In experiments on Sb (R-3m), the volume is 29.96 Å³/atom (4 K, diffraction).
Task: estimate the SCAN result for rhombohedral Sb.
Answer: V/N 30.1 Å³ per atom

Q: What does rigid-ion Morse (force field) give for ordered Mg$_{0.5}$Zn$_{0.5}$O (space group No. 141)?
A: The V/N is 9.3 Å³ per atom.

Task: estimate the DFT-r2SCAN result for NaLiCu2O2 (space group Immm).
Answer: V/N 13.3 Å³ per atom

Q: What does rVV10 give for S4 Se4 Sn3 W1 (space group No. 187)?
A: The V/N is 23.5 Å³ per atom.

Q: What does rigid-ion Morse (force field) give for ordered Sn$_{0.5}$Si$_{0.5}$O$_2$ (space group No. 65)?
A: The V/N is 10.1 Å³ per atom.

Task: estimate the PBE+D3(BJ) result for Br1 C2 I1 Y2 (space group No. 8).
Answer: V/N 22.6 Å³ per atom

Q: What does DFT-PBEsol give for Ge2 Hf1 Si2 Ti1 (space group No. 5)?
A: The V/N is 15.7 Å³ per atom.

Q: What does DFT-PBE give for Al1 As4 Ga1 In2 (space group No. 8)?
A: The V/N is 26.4 Å³ per atom.

Task: estimate the PBE+D3(BJ) result for Al1 Ga2 In3 S3 Se3 (space group No. 8).
Answer: V/N 25.2 Å³ per atom

Task: estimate the DFT-PBE result for Sc2TaNbO8 (space group P2).
Answer: V/N 11.9 Å³ per atom

Q: What does PBE+D3(BJ) give for AlGaSb2 (space group P-4m2)?
A: The V/N is 28.9 Å³ per atom.

Task: estimate the DFT-PBEsol result for AlInGa4P4As2 (space group Cm).
Answer: V/N 21.8 Å³ per atom

Task: estimate the DFT-PBE result for Ga1 In5 P1 Sb5 (space group No. 8).
Answer: V/N 33.6 Å³ per atom

Task: estimate the DFT-PBE result for C1 Ge1 Si1 Sn1 (space group No. 156).
Answer: V/N 19.4 Å³ per atom

As measured, C (Fd-3m) has a volume of 5.67 Å³/atom (diffraction).
Q: What does PBE+D2 give for C (space group R-3m)?
A: The V/N is 8.8 Å³ per atom.

Q: What does PET-MAD-S 1.6+D3(BJ) (machine-learned potential) give for AgCuClBr (space group P3m1)?
A: The V/N is 23.8 Å³ per atom.